Computed values

ErBi [Fm-3m]
functional: r2SCAN+rVV10
formation enthalpy: -1.1 eV/atom
experimental value: formation enthalpy = -180 kJ/mol (powder, 300 K, direct isoperibolic reaction calorimetry)

triclinic C₂₀H₂₀MnN₂O₈ [P1̄, No. 2]
functional: r2SCAN+rVV10
elastic stiffness C44: 18.4 GPa
elastic stiffness C55: 10.9 GPa
elastic stiffness C66: 8.4 GPa
elastic stiffness C14: 1.1 GPa
elastic stiffness C15: -0.3 GPa
elastic stiffness C16: 0.4 GPa

monoclinic Mg₄Au₂Ga₅ [P2/m, No. 10]
functional: DFT (r2SCAN)
imaginary dielectric function ε_2 (interband only) at 0.5 eV: 155
imaginary dielectric function ε_2 (interband only) at 0.75 eV: 87
imaginary dielectric function ε_2 (interband only) at 1 eV: 66
imaginary dielectric function ε_2 (interband only) at 1.25 eV: 48
imaginary dielectric function ε_2 (interband only) at 1.5 eV: 33
imaginary dielectric function ε_2 (interband only) at 2 eV: 19

orthorhombic BaZnS₂ [Pnma, No. 62]
functional: r2SCAN+rVV10
energy spacing of the two uppermost valence bands: 0.00 eV

triclinic AcCuIrO₅ [P1̄, No. 2]
functional: DFT (r2SCAN)
magnetic moment: 0.0 μB/atom

tetragonal Sr₃Au₂Sn [P4/mmm, No. 123]
functional: hybrid DFT (HSE06)
computed band gap: 0.0 eV

tetragonal La₂Pt₄In₃Si [P4̄m2, No. 115]
functional: DFT (r2SCAN)
real part ε_1 of the complex permittivity for 633 nm light: -4.1
imaginary relative permittivity (2nk) at 633 nm: 13

hexagonal NaPuO₂(CO₃) [P6₃/mmc, No. 194]
functional: r2SCAN+U
average volume per atom: 13 A^3/atom

Zr4InAsN2 [P-6m2]
functional: DFT (r2SCAN)
R(450 nm): 54 %
R(550 nm): 52 %
R(633 nm): 54 %
R(650 nm): 54 %

CsAgB2Cl8 [P-3]
functional: r2SCAN+rVV10
average net Bader charge per Cs atom: 0.88 e
average net Bader charge per Ag atom: 0.66 e
average net Bader charge per B atom: 2.03 e
average net Bader charge per Cl atom: -0.70 e

triclinic C₂₆H₃₆CoN₂O₁₄ [P1̄, No. 2]
functional: r2SCAN+rVV10
Curie–Weiss temperature: -0.15 K

CsTl2AtF2 [P21/m]
functional: r2SCAN+rVV10
average volume per atom: 31 A^3/atom

hexagonal Th₂Mn₁₂P₇ [P6̄, No. 174]
functional: DFT (r2SCAN)
magnetic moment: 0.0 μB/atom

orthorhombic ZrAgAl [Pnma, No. 62]
functional: DFT (r2SCAN)
Bader volume averaged over Zr sites: 16.9 Å³
Bader volume averaged over Ag sites: 23.6 Å³
Bader volume averaged over Al sites: 15.3 Å³

orthorhombic C₄H₈O₈V [Aea2, No. 41]
functional: r2SCAN+U+rVV10
energy separation to the next valence band of the same spin: 0.00 eV
separation of the valence-band edges of the two spin channels: 1.60 eV

monoclinic NiPSe [P2₁/c, No. 14]
functional: DFT (r2SCAN)
Ni 3d electron count per atom (filled states): 8.7
Ni 3d-band center vs. E_F (occupied states): -2.98 eV
P 3p electron count per atom (filled states): 3.4
P 3p-band center vs. E_F (occupied states): -4.48 eV
Se 4p electron count per atom (filled states): 4.3
Se 4p-band center vs. E_F (occupied states): -4.54 eV